Calculated properties

Crystal; Space group; System; measured; Functional; Remark; Result
(001)-oriented NiVO₄ surface; C2/m; 6.0 Å film; -; DFT (PBEsol); -; calculated band gap 0.00 eV
ordered Sn₀.₂Ge₀.₂Si₀.₆; C2/m; neutral point defect v(Sn), 30-atom cell; -; DFT-LDA; -; density of states within about 0.4 eV of the Fermi level 0.173 states/eV per atom
Ta₂WAlC₂; P3m1; point defect Hf(Ta) (site 3 of 4), 1 in 16; -; DFT (PBEsol); doubtful: the cells may differ in a second way, such as a distortion that only some of them made, so their differences needn't come from the stated change; substitution energy -0.58 eV
In2GaAlSb4; Pm; neutral Al vacancy (site 2 of 2), 32-atom cell, from the pure elements; -; r²SCAN+SOC; doubtful: it includes the strain energy of another functional's geometry; formation energy 2.49 eV
TaV₃Ga₂C₂; P3m1; point defect Fe(V) (site 1 of 3), 16.7% Fe; -; LAK; -; "density of states within about 0.4 eV of the Fermi level 0.474 states/eV per atom; spin polarisation near the Fermi level -6.83 %; largest spin moment on one atom 2.380 μB"
MgZrRhNi; F4̄3m; neutral point defect Zr(Mg), 32-atom cell, from the pure elements; -; SCAN; doubtful: it includes the strain energy of another functional's geometry; formation energy -0.28 eV
L12 Pt₃Sn; Pm3̄m; point defect Be(Sn), 1 in 8; -; DFT (PBEsol); -; density of states within about 0.4 eV of the Fermi level 0.404 states/eV per atom
SrRhSn; P4/nmm; -; -; DFT (PBEsol); without LO-TO splitting; highest zone-center phonon 195 cm⁻¹
Au₄Cu; I4/mmm; -; -; EAM (force field); -; "shear modulus (Hill average) 31.96 GPa; Young's modulus (Hill average) 89.69 GPa; Poisson's ratio (Hill average) 0.403; longitudinal speed of sound in a polycrystal 3.333 km/s; transverse speed of sound in a polycrystal 1.343 km/s; elastic Debye temperature 179.9 K"
HgHI; P1; -; -; GLLB-SC; doubtful; hole mass (harmonic mean over directions) 3.700 m_e
AlBiS₂; P2/c; -; -; PET-OMat-S (machine-learned potential); -; lowest optical phonon at the zone centre (negative if imaginary) 29.30 cm⁻¹
Co₃AgCu₃; Cm; -; -; DFT-LDA; -; "density of states within about 0.4 eV of the Fermi level 0.761 states/eV per atom; spin polarisation near the Fermi level -47.71 %; largest spin moment on one atom 1.605 μB"
PbI₂; P3m1; freestanding sheet, 2 layers; -; rVV10; -; ionization energy 6.36 eV
(101)-oriented Zr₅Fe₄Co surface; P4/mmm; 9.2 Å film; -; DFT (PBEsol); -; "mean distance to the nearest neighbour 2.595 Å; distance between the film's outermost nuclei 8.411 Å; shortest distance between two atoms 2.445 Å"
Mg₂Pd₅Al; Pbam; -; -; optB88-vdW; doubtful: it includes the strain energy of another functional's geometry; formation energy -0.78 eV per atom
Ba₂Nb₅O₉; P4/mmm; point defect Ta(Nb) (5-fold site), 1 in 10; -; PET-OMAD-S (machine-learned potential); -; substitution energy -0.14 eV
Sc₆MoAs₂; P6̄2m; -; -; r2SCAN meta-GGA; -; "lattice constant a 7.310 Å; lattice constant c 4.016 Å; density 4.606 g/cm³; mean distance to the nearest neighbour 2.819 Å; shortest distance between two atoms 2.697 Å"
(100)-oriented ScAlTa₂O₈ surface; Cmmm; 9.7 Å film; -; DFT (PBEsol); -; surface energy 2.36 J/m²
Sr₈Sb₅Te; I4̄; point defect Ba(Sr) (site 1 of 2), 1 in 16; -; r2SCAN meta-GGA; -; substitution energy 0.00 eV
(100)-oriented Hf₄AlP surface; I422; 6.5 Å film; -; HSE06 hybrid DFT; doubtful: it includes the strain energy of another functional's geometry; surface energy 2.51 J/m²
Nb₂Mo₂O₁₁; R3̄m; freestanding sheet, 2 layers; -; mTASK; doubtful; hole mass (harmonic mean over directions) 1.561 m_e
(100)-oriented LuZnSn₂ surface; P4/nmm; 6.4 Å film; -; r²SCAN+SOC; -; density of states within about 0.2 eV of the Fermi level 0.612 states/eV per atom
Sc4GeTe4; C2/m; Sb substituting for Te (4-fold site), 1 in 24; -; SG4; -; density of states within about 0.4 eV of the Fermi level 0.224 states/eV per atom
Hf3ZrIn3; P63/m; (0001) surface, 12.5 Å film; -; HISS; -; density of states within about 0.2 eV of the Fermi level 0.548 states/eV per atom
(110)-oriented VO₂ surface; Cmcm; 14.0 Å film; VO2 (P21/c): work function 4.81 eV; WC; -; work function 4.18 eV
Ti₂ZnGe₃; -; (110)-oriented film, about 8 Å thick (on the ordered crystal's own axes), with Zr for the outermost Ti; -; HSE06 hybrid DFT; -; work function 3.93 eV
BaSrGeO₄; P2₁/m; neutral point defect Oᵢ, 28-atom cell, from the pure elements; -; HSE06 hybrid DFT; -; formation energy 0.87 eV
ordered Mg₀.₂₅Zn₀.₇₅O; I4/mmm; -; Mg0.25Zn0.75O (alloy, P63mc): band gap 3.83 eV (film, optical absorption); HSE06 hybrid DFT; -; calculated smallest direct gap 4.319 eV
(110)-oriented HfPt₂Au surface; P4/mmm; 7.3 Å film; -; DFT-LDA; -; density of states within about 0.2 eV of the Fermi level 0.416 states/eV per atom
SrMg₅SeS₅; P1; -; -; r2SCAN meta-GGA; -; volume 19.7 Å³ per atom
(101̄0)-oriented Cu₅In surface; P6̄2m; 4.0 Å film; -; HISS; -; work function 4.20 eV
Hf₃Ti₂W; Cmmm; -; -; r²SCAN-L; -; formation energy 0.11 eV per atom